Simulation summary

LaZnTl (space group P6₃/mmc) | GGA-PBEsol | unit-cell edge length a: 4.744 angstrom | unit cell dimension c: 7.736 angstrom | ρ: 9.000 g/cm³ | mean distance to the closest neighbouring atom: 2.944 angstrom
TiNb (space group Cmmm) | GGA-PBEsol | unit-cell edge length a: 3.219 angstrom | unit cell dimension b: 4.581 angstrom | unit cell dimension c: 4.584 angstrom | ρ: 6.915 g/cm³ | mean distance to the closest neighbouring atom: 2.800 angstrom
CoPd (space group R3̄m) | GGA-PBEsol | unit-cell edge length a: 2.642 angstrom | unit cell dimension c: 12.71 angstrom | ρ: 10.72 g/cm³ | mean distance to the closest neighbouring atom: 2.610 angstrom | shortest bond length from Pd to its first coordination sphere: 2.610 angstrom | maximum distance from Pd to its first-shell neighbors: 2.642 angstrom
Pd₃Ag₃Sn₂ (space group Pmm2), +2% (001) biaxial strain | GGA-PBE | unit-cell edge length a: 4.830 angstrom | unit cell dimension b: 6.045 angstrom | unit cell dimension c: 4.926 angstrom | ρ: 10.16 g/cm³ | mean distance to the closest neighbouring atom: 2.835 angstrom | shortest bond length from Sn to its first coordination sphere: 2.818 angstrom
Sc₅AlN₆ (space group C2/m), +3% (001) biaxial strain | GGA-PBE | unit-cell edge length a: 14.15 angstrom | unit cell dimension b: 3.243 angstrom | unit cell dimension c: 6.223 angstrom | ρ: 4.019 g/cm³ | mean distance to the closest neighbouring atom: 2.230 angstrom | shortest bond length from Al to its first coordination sphere: 2.193 angstrom
Co2NiCu (space group Pmm2), -3.6% biaxial strain in the (001) plane | GGA-PBEsol | unit-cell edge length a: 2.372 angstrom | unit cell dimension b: 3.913 angstrom | unit cell dimension c: 4.407 angstrom | ρ: 9.746 g/cm³ | mean distance to the closest neighbouring atom: 2.372 angstrom | shortest bond length from Ni to its first coordination sphere: 2.372 angstrom
V₃RuCo₂Si₃ (space group Imm2), -1.2% (001) biaxial strain | GGA-PBEsol | unit-cell edge length a: 3.818 angstrom | unit cell dimension b: 11.77 angstrom | unit cell dimension c: 5.483 angstrom | ρ: 6.144 g/cm³ | mean distance to the closest neighbouring atom: 2.324 angstrom | shortest bond length from Ru to its first coordination sphere: 2.313 angstrom
ordered GeS₀.₂₅Se₀.₅Te₀.₂₅ (space group Pm), under uniaxial strain of +1% in the [010] direction | rev-vdW-DF2 | unit-cell edge length a: 4.407 angstrom | unit cell dimension b: 3.959 angstrom | unit cell dimension c: 11.09 angstrom | ρ: 5.221 g/cm³ | mean distance to the closest neighbouring atom: 2.558 angstrom | shortest bond length from Se to its first coordination sphere: 2.574 angstrom
LuCr₄Ge₂ (space group P4₂/mnm) | GGA-PBE | unit-cell edge length a: 7.105 angstrom | unit cell dimension c: 4.148 angstrom
CdPbSe₂ (space group P4mm), under 2 GPa pressure | rVV10 | unit-cell edge length a: 5.297 angstrom | unit cell dimension c: 3.869 angstrom | ρ: 7.304 g/cm³ | mean distance to the closest neighbouring atom: 2.812 angstrom
zinc-blende AlAs (space group F-43m) | GGA-PBEsol | unit-cell edge length a: 5.674 angstrom | ρ: 3.705 g/cm³ | mean distance to the closest neighbouring atom: 2.457 angstrom [measured: a = 5.66 Å (zincblende, 291 K), density = 3.79 g/cm³ (298 K)]
Li₇Sn₂ (space group Cmmm) | GGA-PBE | unit-cell edge length a: 9.841 angstrom | unit cell dimension b: 13.80 angstrom | unit cell dimension c: 4.703 angstrom | ρ: 2.974 g/cm³ | mean distance to the closest neighbouring atom: 2.743 angstrom [measured: a = 9.8, b = 13.8, c = 4.75 Å (diffraction, on the paper's own axes), density = 2.99 g/cm³ (Ge2Li7 type)]
Ti₄Ir₇Co (space group C2/m), under 2.5 GPa pressure | GGA-PBEsol | unit-cell edge length a: 8.556 angstrom | unit cell dimension b: 5.083 angstrom | unit cell dimension c: 8.790 angstrom | ρ: 14.79 g/cm³ | mean distance to the closest neighbouring atom: 2.583 angstrom | shortest bond length from Ir to its first coordination sphere: 2.390 angstrom
ordered In₀.₅Ga₀.₅S₀.₅Se₀.₅ (space group R3m), under uniaxial strain of -3% in the [112̄0] direction | r2SCAN+D3(BJ) | unit-cell edge length a: 3.800 angstrom | unit cell dimension c: 24.46 angstrom | ρ: 4.909 g/cm³ | mean distance to the closest neighbouring atom: 2.474 angstrom | shortest bond length from Ga to its first coordination sphere: 2.452 angstrom | maximum distance from Ga to its first-shell neighbors: 2.612 angstrom
Nb2Mo2SSe7 (space group P3m1) | PBE+D3(BJ) | unit-cell edge length a: 3.335 angstrom | unit cell dimension c: 25.06 angstrom | ρ: 6.621 g/cm³ | mean distance to the closest neighbouring atom: 2.539 angstrom | shortest bond length from Mo to its first coordination sphere: 2.538 angstrom | maximum distance from Mo to its first-shell neighbors: 2.539 angstrom
Zr₂Ag (space group I4/mmm), under 6 GPa pressure | GGA-PBEsol | unit-cell edge length a: 3.123 angstrom | unit cell dimension c: 12.02 angstrom | ρ: 8.220 g/cm³ | mean distance to the closest neighbouring atom: 2.945 angstrom | shortest bond length from Zr to its first coordination sphere: 2.945 angstrom | maximum distance from Zr to its first-shell neighbors: 3.123 angstrom [measured: Zr2Ag (I4/mmm) at ambient pressure: a = 3.246, c = 12.004 Å (X-ray powder diffraction)]
Sr₂Ti₂Sb₂OF₂ (space group I4/mmm) | GGA-PBE | unit-cell edge length a: 4.111 angstrom | unit cell dimension c: 21.29 angstrom | ρ: 5.245 g/cm³ | mean distance to the closest neighbouring atom: 2.438 angstrom | shortest bond length from F to its first coordination sphere: 2.498 angstrom | maximum distance from F to its first-shell neighbors: 2.498 angstrom [measured: a = 4.109 Å]
Nb2TiVO8 (space group Cm) | GGA-PBEsol | unit-cell edge length a: 12.23 angstrom | unit cell dimension b: 3.900 angstrom | unit cell dimension c: 6.572 angstrom | ρ: 4.565 g/cm³ | mean distance to the closest neighbouring atom: 1.892 angstrom | conventional-cell β: 106.7 °
Pd₂GeBi (space group Cm) | GGA-PBE | unit-cell edge length a: 7.053 angstrom | unit cell dimension b: 8.514 angstrom | unit cell dimension c: 5.427 angstrom | ρ: 10.57 g/cm³ | mean distance to the closest neighbouring atom: 2.716 angstrom | conventional-cell β: 107.6 °
CuBiSbCl (space group P3m1), under 2 GPa pressure | PBE+D3(BJ) | unit-cell edge length a: 3.952 angstrom | unit cell dimension c: 8.184 angstrom | ρ: 6.448 g/cm³ | mean distance to the closest neighbouring atom: 2.529 angstrom | shortest bond length from Cl to its first coordination sphere: 2.355 angstrom | maximum distance from Cl to its first-shell neighbors: 2.355 angstrom
RuCoSi4 (space group R-3m) | GGA-PBEsol | unit-cell edge length a: 3.778 angstrom | unit cell dimension c: 39.57 angstrom | ρ: 5.546 g/cm³ | mean distance to the closest neighbouring atom: 2.329 angstrom | shortest bond length from Ru to its first coordination sphere: 2.418 angstrom | maximum distance from Ru to its first-shell neighbors: 2.509 angstrom
CoCuBC (space group Amm2) | GGA-PBEsol | unit-cell edge length a: 2.703 angstrom | unit cell dimension b: 3.278 angstrom | unit cell dimension c: 7.255 angstrom | ρ: 7.507 g/cm³ | mean distance to the closest neighbouring atom: 1.824 angstrom
rock-salt AgBr (space group Fm-3m), -0.5% biaxial strain in the (111) plane | GGA-PBEsol | unit-cell edge length a: 5.670 angstrom | ρ: 6.842 g/cm³ | mean distance to the closest neighbouring atom: 2.835 angstrom | shortest bond length from Ag to its first coordination sphere: 2.835 angstrom | maximum distance from Ag to its first-shell neighbors: 2.835 angstrom | strain perpendicular to the (111) plane: 0.775 % [measured: unstrained AgBr (bromyrite, Fm-3m): density = 6.473 g/cm³ (298 K); unstrained AgBr (sodium chloride structure, Fm-3m): a = 5.77 Å (298 K)]
α-TiNBr (space group Pmmn), -1.5% (001) biaxial strain | PBE+D3(BJ) | unit-cell edge length a: 3.297 angstrom | unit cell dimension b: 3.866 angstrom | unit cell dimension c: 8.364 angstrom | ρ: 4.417 g/cm³ | mean distance to the closest neighbouring atom: 2.179 angstrom | shortest bond length from Ti to its first coordination sphere: 1.977 angstrom [measured: TiNBr (Pmmn): a = 3.349, b = 3.927, c = 8.332 Å (diffraction, on the paper's own axes)]
Sr₆CN₂Te (space group P4/mmm) | GGA-PBEsol | unit-cell edge length a: 5.010 angstrom | unit cell dimension c: 10.09 angstrom | ρ: 4.546 g/cm³ | mean distance to the closest neighbouring atom: 2.705 angstrom | shortest bond length from N to its first coordination sphere: 2.508 angstrom | maximum distance from N to its first-shell neighbors: 2.538 angstrom
WVS₄ (space group P6̄m2), -0.5% (0001) biaxial strain | PBE+D3(BJ) | unit-cell edge length a: 3.133 angstrom | unit cell dimension c: 11.88 angstrom | ρ: 5.972 g/cm³ | mean distance to the closest neighbouring atom: 2.370 angstrom | shortest bond length from S to its first coordination sphere: 2.339 angstrom | maximum distance from S to its first-shell neighbors: 2.402 angstrom
SrAl₂Si₂ (space group P3̄m1) | r²SCAN | unit-cell edge length a: 4.187 angstrom | unit cell dimension c: 7.444 angstrom | ρ: 2.905 g/cm³ | mean distance to the closest neighbouring atom: 2.657 angstrom | shortest bond length from Si to its first coordination sphere: 2.525 angstrom | maximum distance from Si to its first-shell neighbors: 2.577 angstrom [measured: a = 4.19, c = 7.429 Å (trigonal CaAl2Si2-type, powder XRD)]
KLaZr2O6 (space group Amm2), at 4 GPa | GGA-PBE | unit-cell edge length a: 8.320 angstrom | unit cell dimension b: 5.803 angstrom | unit cell dimension c: 5.842 angstrom | ρ: 5.375 g/cm³ | mean distance to the closest neighbouring atom: 2.187 angstrom | average of the 6 shortest interatomic distances from the Zr site: 2.081 angstrom
Fe₃PtNi₃ (space group R3m), +2.4% (0001) biaxial strain | GGA-PBE | unit-cell edge length a: 2.667 angstrom | unit cell dimension c: 42.91 angstrom | ρ: 10.15 g/cm³ | mean distance to the closest neighbouring atom: 2.501 angstrom | shortest bond length from Ni to its first coordination sphere: 2.463 angstrom | maximum distance from Ni to its first-shell neighbors: 2.709 angstrom
Y₃Mn₈C₆ (space group Fmmm) | GGA-PBE | unit-cell edge length a: 5.043 angstrom | unit cell dimension b: 9.319 angstrom | unit cell dimension c: 16.12 angstrom
LiScFe₂O₄ (space group P4/mmm), under 4 GPa pressure | GGA-PBE | unit-cell edge length a: 3.729 angstrom | unit cell dimension c: 5.675 angstrom | ρ: 4.789 g/cm³ | mean distance to the closest neighbouring atom: 1.985 angstrom | shortest bond length from Fe to its first coordination sphere: 1.866 angstrom | maximum distance from Fe to its first-shell neighbors: 1.866 angstrom
Ba₃ZrTi₂O₉ (space group P4/mmm), +1% (001) biaxial strain | GGA-PBEsol | unit-cell edge length a: 4.104 angstrom | unit cell dimension c: 12.03 angstrom | ρ: 6.090 g/cm³ | mean distance to the closest neighbouring atom: 2.170 angstrom | shortest bond length from O to its first coordination sphere: 1.934 angstrom | maximum distance from O to its first-shell neighbors: 2.120 angstrom